DFT results

At the r2SCANh level, CuAlTe<sub>2</sub> (I-42d) shows a theoretical lowest direct bandgap of 2.29 eV. Measurements on it find a band gap of 2.06 eV. According to PBE+D3, InF<sub>3</sub> (R-3c) has a V/N of 15.1 Å3/atom. When it is measured, the volume is 15.19 Å³/atom (diffraction). According to revPBE, KSi<sub>2</sub>P<sub>3</sub> (C2/c) has a V/N of 23.8 Å3/atom. As measured, KSi2P3 (C2/c) has a volume of 22.44 Å³/atom (296 K, diffraction). According to BEEF-vdW, SrZrO3 (Pnma) has an E<sub>form</sub> of -3.35 eV/atom. As measured, it has a formation enthalpy of -1768 kJ/mol, or -3.664 eV/atom (orthorhombic perovskite, powder, 298.15 K, emf third-law analysis combined with binary oxide data). According to BLYP, CsCl-type ScPd has a unit cell dimension a of 3.356 angstrom. Measurements on it find a = 3.283 Å (CsCl type). At the RPBE level, Ti<sub>2</sub>InC MAX phase (remark: without LO-TO splitting) shows a highest-frequency Γ mode without LO–TO splitting of 609 1/cm. At the PBE+D3 level, orthorhombic OsB2 (Pmmn) shows an effective isotropic shear modulus μ of 182 GPa, an E<sub>iso</sub> of 460 GPa, a ν<sub>iso</sub> of 0.266, an elastic stiffness constant C<sub>11</sub> of 569 GPa, an elastic stiffness constant C<sub>12</sub> of 186 GPa and an elastic stiffness constant C<sub>13</sub> of 128 GPa. In experiments on OsB2 (Pmmn), the Young's modulus is 410 GPa (polycrystal, nanoindentation). At the hybrid DFT (HSE06) level, MgS (F-43m) shows a theoretical VBM–CBM gap of 4.52 eV. According to DFT (PBE), AlOCl (Pmmn) has a V/N of 17.2 Å3/atom. In experiments on it, the volume is 16.71 Å³/atom (diffraction). At the r2SCAN+D3 level, CsCl-type TmAu (Pm-3m) shows an E<sub>form</sub> of -0.97 eV/atom. At the optB88-vdW level, zircon-type YbVO<sub>4</sub> shows an E<sub>form</sub> of -2.98 eV/atom. At the hybrid DFT (HSE06) level, NbPt3 (P21/m) shows a unit cell dimension a of 4.877 angstrom, a cell length b of 5.548 angstrom, a cell parameter along the c axis of 9.306 angstrom and a unit-cell angle β of 100.74 deg. Experiment gives NbPt3 (P21/m) b = 5.537 Å (on the paper's own axes). At the DFT (PBE) level, CuInTe<sub>2</sub> (I-42d) shows a V/N of 31.3 Å3/atom. As measured, it has a volume of 29.33 Å³/atom (diffraction). According to r2SCANh, rock-salt CrN (Fm-3m) has a Cr spin moment of 2.41 μ_B. In the lab, CrN (Fm-3m) shows an ordered moment of 2.4 μB (for Cr, in the orthorhombic phase below the Néel point, by neutron diffraction). At the rev-vdW-DF2 level, EuF<sub>2</sub> (Fm-3m) shows a Eu spin moment of 6.71 μ_B. According to optB86b-vdW, C40 CrSi2 (P6222) has an E<sub>form</sub> of -0.33 eV/atom. Measurements on it find a formation enthalpy of -0.334 eV/atom (298 K). According to BLYP, bismoclite (BiOCl) (remark: it relaxed far from the starting structure) has a theoretical VBM–CBM gap of 2.71 eV. When it is measured, the band gap is 3.44 eV. According to BEEF-vdW, IrS<sub>2</sub> (Pnma) has a V/N of 17.3 Å3/atom. As measured, it has a volume of 16.54 Å³/atom (diffraction). According to revPBE+D3, chalcopyrite-type ZnGeP<sub>2</sub> has a K<sub>0</sub> of 86 GPa. Experiment gives it a bulk modulus of 79 GPa (energy-dispersive x-ray diffraction in a diamond anvil cell). At the OFR2 level, pyrite-type ZnS<sub>2</sub> shows a unit cell dimension a of 5.911 angstrom. In experiments on it, a = 5.954 Å. According to rev-vdW-DF2, AgBiP<sub>2</sub>S<sub>6</sub> (P-1) has a theoretical VBM–CBM gap of 1.08 eV. Experimentally, AgBiP2S6 (P-1) has a band gap of 1.7 eV (powder, 295 K, diffuse reflectance). According to DFT (PBE), β-MgMoO4 (C2/m) has a theoretical lowest direct bandgap of 3.72 eV. When it is measured, the optical gap is 4.97 eV (the energy at which the edge's Urbach tails converge, from 100 to 500 K, by optical absorption, on a single crystal). According to BEEF-vdW, TiS<sub>3</sub> (P2<sub>1</sub>/m) has an E<sub>form</sub> of -0.98 eV/atom. At the DFT (r2SCAN) level, ErAu<sub>2</sub> (I4/mmm) shows a V/N of 20.2 Å3/atom. In the lab, it shows a volume of 19.94 Å³/atom (diffraction).